According to DFT (PBE), the (110) surface of zinc-blende SiGe (F-43m) (7.9 Å film, hydrogen-capped) has a VBM depth below vacuum of 4.7 eV.
At the DFT (PBEsol) level, the Pb(Bi) defect in a sheet of BiOBr (1/8 substitution) (remark: doubtful) shows a VBM depth below vacuum of 6.8 eV.
According to PBEsol+D3, a nanosheet of Sb2Se3 (Pnma, no. 62) (layer count 1) has a VBM depth below vacuum of 5.0 eV. In experiments on Sb2Se3 (orthorhombic, Pbnm setting, Pnma), the ionisation energy is 5.13 eV ((100) face, XPS valence band edge and secondary electron cut-off).
At the rev-vdW-DF2 level, a nanosheet of Mo2S3Se (Cm, no. 8) (layer count 1) (remark: doubtful) shows a VBM depth below vacuum of 5.8 eV.
According to DFT (PBEsol), the Ta2O5(010) surface (Cmmm, no. 65) (19.5-Å-thick slab) has a VBM depth below vacuum of 5.6 eV.
At the DFT (PBE) level, the NbTaAsP(010) surface (Imm2, no. 44) (3.4-Å-thick slab) shows a VBM depth below vacuum of 4.8 eV.
At the DFT-LDA level, the baddeleyite-type HfO2(001) surface (10.6-Å-thick slab) shows a VBM depth below vacuum of 7.6 eV.
According to HSE06@PBE, the Al2In3P3As2(010) surface (Cm, no. 8) (8.2-Å-thick slab) has a VBM depth below vacuum of 5.7 eV.
At the AM05 level, the Ga2InSbAs2(11-20) surface (P3m1, no. 156) (10.7-Å-thick slab) shows a VBM depth below vacuum of 4.7 eV.
At the HSE06@PBE level, the SnSSe(110) surface (Imma, no. 74) (8.0-Å-thick slab) shows a VBM depth below vacuum of 6.4 eV.
According to DFT (PBEsol), the TaLaBa2O6(010) surface (C2/m, no. 12) (9.2-Å-thick slab) has a VBM depth below vacuum of 4.7 eV.
According to MS2, a nanosheet of MoSSe (P-3m1, no. 164) (number of layers: 3) (remark: doubtful) has a VBM depth below vacuum of 5.5 eV.
At the DFT (r2SCAN) level, a nanosheet of SnGeBi2Sb2Te8 (remark: doubtful) shows a VBM depth below vacuum of 5.0 eV.
At the HSE06@PBE level, As substituting for S in a sheet of Al2SeS (1 in 8) shows a VBM depth below vacuum of 6.0 eV.
At the RPBE level, the Pb5SSe4(110) surface (I4/mmm, no. 139) (12.1-Å-thick slab) shows a VBM depth below vacuum of 4.2 eV.
At the r2SCANh level, the beta-GaInO3(100) surface (19.1-Å-thick slab) shows a VBM depth below vacuum of 7.5 eV.
At the DFT-LDA level, a nanosheet of InTe (P-6m2, no. 187) (layer count 1) shows a VBM depth below vacuum of 5.6 eV.
According to rSCAN, the ilmenite NaSbO3(11-20) surface (R-3, no. 148) (10.7-Å-thick slab) has a VBM depth below vacuum of 7.4 eV.
At the DFT (r2SCAN) level, the (11-20) surface of HgSnCO (R3m) (10.9 Å film) shows a VBM depth below vacuum of 5.5 eV.
According to r2SCAN+D3(BJ), a nanosheet of hexagonal GaTe (P63/mmc, no. 194) (number of layers: 2) has a VBM depth below vacuum of 5.1 eV. Experimentally, GaTe (C2/m) has an ionisation energy of 4.95 eV.
At the PW91 level, the (0001) surface of alpha-Ga2O3 (R-3c) (9.1 Å film) shows a VBM depth below vacuum of 7.0 eV.
At the HSEsol level, a nanosheet of 1T-SnSe2 (layer count 1) shows a VBM depth below vacuum of 6.5 eV.
According to DFT (r2SCAN), the Nb2O5(010) surface (Pmmn, no. 59) (19.3-Å-thick slab) has a VBM depth below vacuum of 6.1 eV. In the lab, Nb2O5 (phase not stated) shows an ionisation energy of 7.79 eV.
At the PBE+D3(BJ) level, a sheet of SnPtS4 (C2/m) (2 layers) shows a VBM depth below vacuum of 6.0 eV.
According to DFT (r2SCAN), the half-Heusler MgLiAs(110) surface (8.8-Å-thick slab) has a VBM depth below vacuum of 4.7 eV.
At the DFT (PBEsol) level, the zircon-type ThGeO4(100) surface (10.9-Å-thick slab) shows a VBM depth below vacuum of 7.0 eV.
At the SCAN level, the TiO2(001) surface (Pnma, no. 62) (18.0-Å-thick slab) shows a VBM depth below vacuum of 6.9 eV. Experiment gives TiO2 (P42/mnm) an ionisation energy of 7.36 eV (single crystal, (001) face, photoelectron spectroscopy).
According to DFT-LDA, a nanosheet of MoWS2Se2 (Cm, no. 8) (number of layers: 2) (remark: doubtful) has a VBM depth below vacuum of 5.3 eV.
According to PW91, the (11-20) surface of MgCd2ZnS4 (P3m1) (10.0 Å film) has a VBM depth below vacuum of 6.1 eV.
At the DFT (r2SCAN) level, the (11-20) surface of Ga2AlP2As (P3m1) (5.9 Å film) shows a VBM depth below vacuum of 5.6 eV.
According to DFT (PBEsol), the ZnCdS2(11-20) surface (R3m, no. 160) (5.9-Å-thick slab) has a VBM depth below vacuum of 5.9 eV.
At the DFT (PBE) level, the Be3MgO4(010) surface (Cm, no. 8) (5.7-Å-thick slab) shows a VBM depth below vacuum of 6.0 eV.